Computed values

r²SCAN+D3(BJ) gives C5FeO5 (C2/c) (at 1 GPa) a calculated minimum direct band gap of 3.842 eV. PBEsol gives Ga$_4$N$_2$AsSb (P-4m2, no. 115) (remark: doubtful) a reflectance (589 nm) of 22.11 % and a n(589 nm) of 2.620. PBE0+SOC gives Li2SiSeO6 (R3) a calculated band gap of 6.4 eV. MVS gives Ta2MoPd9 (P4/mmm) (+3.6% biaxial strain in the (001) plane) an electronic density of states near the Fermi level (within about 0.4 eV) of 0.664 states/eV per atom, a DOS spin polarization near E$_F$ of 38.80 % and a maximum local spin moment of 2.768 μ_B. PBEsol predicts that reidite (ZrSiO$_4$) (at 16 GPa) has a photon energy at which the absorption coefficient reaches 10 μm⁻¹ of 4.676 eV, a reflectance (589 nm) of 14.00 %, a n(589 nm) of 2.196, a k (589 nm) of 0.000, a n(193 nm) of 2.697 and a k (193 nm) of 0.575. Experimentally, ZrSiO4 (zircon) at ambient pressure has a refractive index of 1.923 (at 589 nm, 293 K, birefringent crystal). r²SCAN+D3(BJ) predicts that AsFI2 (No. 8) has an average volume per atom of 33 Å³/atom. SevenNet-0 (machine-learned potential) gives BaTiRuO6 (P312) an average volume per atom of 15 Å³/atom. LDA gives LaFeO$_3$ (R-3c, no. 167) (spins 90° spiral) (remark: doubtful) a maximum local spin moment of 2.361 μ_B. In experiments on LaFeO3 (Pnma), the ordered moment is 3.77 μB (powder, for Fe, time-of-flight neutron diffraction). r2SCAN gives Cu$_2$TeSe$_6$ (P-31m, no. 162) an average volume per atom of 21 Å³/atom. PBEsol predicts that CoPtPdNi$_5$ (P4/mmm, no. 123) (+0.5% uniaxial strain along [110]) has a unit-cell parameter a of 3.677 angstrom, a lattice constant c of 6.882 angstrom, a volumetric mass density of 11.67 g/cm^3, an average nearest-neighbor distance ⟨d$_{NN}$⟩ of 2.469 angstrom, a shortest Ni–neighbor distance in the first coordination shell of 2.428 angstrom and a distance from Ni to its farthest first-shell neighbor of 2.612 angstrom. WC gives Sr$_2$CuNi$_3$P$_4$ (P-4m2, no. 115) an electronic density of states near the Fermi level (within about 0.2 eV) of 0.465 states/eV per atom. LDA+SOC gives UFe2P2 (No. 129) a total magnetic moment per atom of 0.0 μB per atom. PBEsol predicts that Co3IrNi2 (P2/m) has a polycrystalline longitudinal sound velocity of 5.980 km s⁻¹, a v$_t$ (polycrystal) of 3.341 km s⁻¹ and a θ$_D$ from elastic constants of 495.6 K. PBEsol+DMFT predicts that Rb$_2$NaFeH$_6$ (P-3m1, no. 164) has a maximum PM-phase persistent d-shell moment of 1.137 μ_B and a largest instantaneous d-shell magnetic moment of 1.626 μ_B. HSE06 predicts that Pt2GeSi2 (P63/mmc) (on the lattice of Pt2SnSi2) has an electronic density of states near the Fermi level (within about 0.2 eV) of 0.284 states/eV per atom. r²SCAN+D3(BJ) predicts that Al2SeSCl2 (Pm) (-2.4% uniaxial strain along [010]) has a photon energy at which the absorption coefficient reaches 10 μm⁻¹ of 5.045 eV, a reflectance (589 nm) of 12.29 %, a n(589 nm) of 2.080, a k (589 nm) of 0.000, a n(193 nm) of 2.813 and a k (193 nm) of 1.562.